{"compound": "Hg3MgTe5Zn", "space_group": "Cm", "system": "point defect V_{Hg}^{0} (site 1 of 3), 30-atom simulation cell, with respect to the elemental phases", "method": "DFT (LDA)", "remark": "doubtful: it includes the strain energy of another functional's geometry", "formation enthalpy [eV]": 2.07}
{"compound": "La2MgRh4Si3", "space_group": "P-4m2", "system": "point defect La_{i}^{0}, 30 atoms/cell", "method": "DFT-r2SCAN", "maximum atomic displacement in the host lattice [angstrom]": 2.468}
{"compound": "Hf3V2W4", "space_group": "Immm", "method": "DFT-PBEsol", "density of states within about 0.4 eV of the Fermi energy [states/eV per atom]": 1.011, "enthalpy of mixing ΔH_mix from the I4/mmm end members Hf5W4 and V5W4 [meV atom⁻¹]": 8.958}
{"compound": "LaHfP2", "space_group": "R-3m", "system": "neutral B interstitial, 28-atom cell", "method": "DFT-PBEsol", "density of states within about 0.4 eV of the Fermi energy [states/eV per atom]": 0.360}
{"compound": "α-MgCl2", "space_group": "R-3m", "system": "sheet, 4 layers", "method": "GW (G0W0@r2SCAN)", "theoretical lowest direct band-gap energy E_dir [eV]": 8.989, "lab value": "bulk MgCl2 (R-3m): band gap = 7.5 eV (estimated from Cl K X-ray emission and absorption spectra)"}
{"compound": "Pt2PdB", "space_group": "Cmcm", "method": "r2SCAN+rVV10", "density of states within about 0.2 eV of the Fermi energy [states/eV per atom]": 0.447}
{"compound": "CuZn6Zr2", "space_group": "P-3m1", "system": "(0001) facet, thickness t = 11.0 Å", "method": "DFT-r2SCAN", "mean nearest-neighbour distance [angstrom]": 2.544, "film thickness measured between the outermost atomic centers [angstrom]": 9.217, "smallest interatomic separation [angstrom]": 2.441}
{"compound": "TiNbZnSn", "space_group": "Pmmm", "method": "vdW-DF2", "density of states within about 0.4 eV of the Fermi energy [states/eV per atom]": 0.547}